DFT results

With DFT-r2SCAN, we obtain for wurtzite-derived β-copper gallium oxide (-1.6% uniaxial strain along [001]) a unit-cell parameter a of 5.369 angstrom, a unit-cell edge length b of 6.562 angstrom, a unit-cell edge length c of 5.355 angstrom, a crystal density of 5.819 g/cm3, a nearest-neighbor distance averaged over all atoms of 1.879 angstrom and a smallest first-neighbour distance of oxygen of 1.849 angstrom. When CuGaO2 (Pna21) is measured, a = 5.46, b = 6.61, c = 5.274 Å (293 K, diffraction, on the paper's own axes). When unstrained CuGaO2 (R-3m) is measured, the density is 6.034 g/cm³ (X-ray).
With DFT-HSE06, we obtain for ordered RbTe0.75Se0.25 (Pm) (-1.5% biaxial strain in the (001) plane) a unit-cell parameter a of 5.878 angstrom, a unit-cell edge length b of 4.752 angstrom, a unit-cell edge length c of 11.18 angstrom, a crystal density of 4.276 g/cm3, a nearest-neighbor distance averaged over all atoms of 3.157 angstrom and a smallest first-neighbour distance of rubidium of 3.500 angstrom.
With DFT-PBEsol, we obtain for rambergite (manganese sulfide) (at 1.5 GPa) (remark: not the ground state) a unit-cell parameter a of 3.891 angstrom, a unit-cell edge length c of 6.276 angstrom, a crystal density of 3.511 g/cm3, a nearest-neighbor distance averaged over all atoms of 2.371 angstrom, a smallest first-neighbour distance of sulfur of 2.371 angstrom and a maximum distance from S to its first-shell neighbors of 2.379 angstrom. In experiments on MnS (wurtzite, P63mc) at ambient pressure, a = 3.976, c = 6.432 Å (red form) and the density is 3.248 g/cm³.
With DFT-r2SCAN, we obtain for Pt8Cu3AgGa4 (Immm) (at 5 GPa) a unit-cell parameter a of 5.656 angstrom, a unit-cell edge length b of 6.988 angstrom, a unit-cell edge length c of 11.32 angstrom, a crystal density of 15.87 g/cm3, a nearest-neighbor distance averaged over all atoms of 2.622 angstrom and a smallest first-neighbour distance of copper of 2.596 angstrom.
With DFT-HSE06, we obtain for Cs3BiO4 (Imm2) a unit-cell parameter a of 6.839 angstrom, a unit-cell edge length b of 9.373 angstrom, a unit-cell edge length c of 7.172 angstrom, a crystal density of 4.852 g/cm3 and a nearest-neighbor distance averaged over all atoms of 2.288 angstrom.
With DFT-r2SCAN, we obtain for Ir4HgGa3 (P4/mmm) a unit-cell parameter a of 4.210 angstrom, a unit-cell edge length c of 6.685 angstrom, a crystal density of 16.52 g/cm3 and a nearest-neighbor distance averaged over all atoms of 2.641 angstrom.
Calculations on ordered TiCl1.5Br1.5 (Amm2) (-1.5% biaxial strain in the (010) plane) with r2SCAN+D3(BJ) yield a unit-cell parameter a of 5.724 angstrom, a unit-cell edge length b of 11.17 angstrom, a unit-cell edge length c of 6.341 angstrom, a crystal density of 3.619 g/cm3, a nearest-neighbor distance averaged over all atoms of 2.452 angstrom and a smallest first-neighbour distance of bromine of 2.508 angstrom.
With rev-vdW-DF2, we obtain for FeC6Sn2N6 (P-3) a unit-cell parameter a of 7.139 angstrom, a unit-cell edge length c of 5.281 angstrom, a crystal density of 3.202 g/cm3 and a nearest-neighbor distance averaged over all atoms of 1.372 angstrom. Experimentally, it has a = 7.181, c = 5.364 Å (Rietveld refinement of X-ray and neutron powder diffraction).
With DFT-PBEsol, we obtain for Mn2PtAl3 (Pmmm) (spins up-down-up-down) a unit-cell parameter a of 3.232 angstrom, a unit-cell edge length b of 2.834 angstrom, a unit-cell edge length c of 8.513 angstrom, a crystal density of 8.217 g/cm3 and a nearest-neighbor distance averaged over all atoms of 2.559 angstrom.
With DFT-r2SCAN, we obtain for RuPd5 (C2/m) a unit-cell parameter a of 4.760 angstrom, a unit-cell edge length b of 8.250 angstrom, a unit-cell edge length c of 4.753 angstrom, a crystal density of 11.94 g/cm3, a nearest-neighbor distance averaged over all atoms of 2.721 angstrom and a conventional-cell β of 109.4 degrees.
Calculations on Ag2Ta2Se5S (Cm) (+1% uniaxial strain along [010]) with DFT-r2SCAN yield a unit-cell parameter a of 14.68 angstrom, a unit-cell edge length b of 3.551 angstrom, a unit-cell edge length c of 8.101 angstrom, a crystal density of 7.900 g/cm3, a nearest-neighbor distance averaged over all atoms of 2.588 angstrom and a smallest first-neighbour distance of sulfur of 2.548 angstrom.
With PBE+U, we obtain for FeNbO4 (P-1) a unit-cell parameter a of 3.894 angstrom, a unit-cell edge length b of 6.633 angstrom and a unit-cell edge length c of 6.776 angstrom.